Calculated properties

FePO4 [P-1], neutral lithium interstitial defect, supercell of 36 atoms by r²SCAN+rVV10 (remark: doubtful) → net spin moment of the cell 0.170 μB, largest spin moment on one atom 3.981 μB
Mo3VS6Se2 [P-6m2], bismuth substitutional on molybdenum (site 2 of 2), site fraction 1/9 by DFT (LDA) → net spin moment of the cell 2.055 μB, largest spin moment on one atom 0.618 μB
RhPdZnAl(110) surface [P4mm], 8.5 Å slab by BEEF-vdW → density of states within about 0.2 eV of the Fermi level 0.351 states/eV per atom
Sn4Si2Ge5N [Amm2], dopants on mutually distant sites by DFT (r2SCAN) → density of states within about 0.4 eV of the Fermi level 0.143 states/eV per atom
GeSi7 [C2/m] by PET-OMat-S (machine-learned potential) (remark: doubtful) → volume 22.2 Å³ per atom
Cs2K2Na4Te3Se [Pm] by DFT-PBEsol → energy of mixing from CsKNa2Te2 and CsKNa2Se2 in the P21/m structure 9.563 meV/atom
Heusler DyPd2Sn by DFT (r2SCAN) → volume 19.2 Å³ per atom [observed: volume 18.97 Å³/atom (diffraction)]
HgZnTe2 [I-42d] by DFT (r2SCAN) → volume 31.8 Å³ per atom
Hf2TaS3Se3 [P3m1], neutral sulfur on the hafnium site (site 1 of 2), supercell of 36 atoms by rVV10 → density of states within about 0.4 eV of the Fermi level 0.274 states/eV per atom
Ag5Cu(110) surface [P4/mmm], 4.0 Å slab by HISS → work function 4.42 eV
Pt2B [P63/mmc], Sb substituting for Pt, 1 in 16 by optPBE-vdW → density of states within about 0.4 eV of the Fermi level 0.388 states/eV per atom
GeS2 [I-42d], antimony substitutional on germanium, site fraction 1/16 by DFT (r2SCAN) → lattice constant a 5.721 Å, lattice constant c 9.048 Å, mean distance from the doped site to its 4 nearest neighbours 2.507 Å, change in volume per atom 1.842 %
Ga3AlN3P [R3m] by PBEsol+D3(BJ) → bulk modulus 162 GPa
Sr2Pd4CuGa3 [P-4m2] by hybrid DFT (HSE06) → density of states within about 0.4 eV of the Fermi level 0.382 states/eV per atom
FeCo3Ga2 [P4/mmm], (110) surface, 6.0 Å film by PET-OMat-S (machine-learned potential) → surface energy 1.70 J/m²
Cd3HgS3Se [Cm], copper substitutional on mercury, site fraction 1/4 by DFT (r2SCAN) (remark: doubtful: the moment doesn't fit the electron count, so bands are partly filled on this k-mesh) → net spin moment of the cell 0.850 μB, largest spin moment on one atom 0.317 μB
HfFeGe(001) surface [I4/mmm], 13.1 Å slab by PBEsol+DMFT → largest lasting moment of a d shell in the paramagnet 1.640 μB, largest instantaneous moment of a d shell 2.251 μB
V3Rh2 [I4/mmm] by DFT-PBEsol → energy of formation -0.26 eV per atom
Lu2HfIn5 [Cmmm] by DFT-PBEsol → bulk modulus 74 GPa
Mg2Rh3In(010) surface [Cmmm], 13.2 Å slab by DFT (r2SCAN) → work function 4.34 eV
TaPtCu4 [F-43m], nickel substitutional on copper, 6.25% Ni doping by r²SCAN-L (remark: doubtful: the average over energy may be far from the value at the Fermi level itself, and can even change the other way) → density of states within about 0.4 eV of the Fermi level 0.464 states/eV per atom
CoPt8 [I4/mmm] by EAM (force field) → volume 14.6 Å³ per atom
Ru2Pd2SbAs [P-4m2] by DFT (r2SCAN) → density 9.862 g/cm³, mean distance to the nearest neighbour 2.513 Å, mean distance from Sb to its 8 nearest neighbours 2.613 Å, mean distance from As to its 8 nearest neighbours 2.505 Å
Ti3MoGa2(110) surface [P4/mmm], 11.3 Å slab by r²SCAN+SOC → density of states within about 0.2 eV of the Fermi level 0.837 states/eV per atom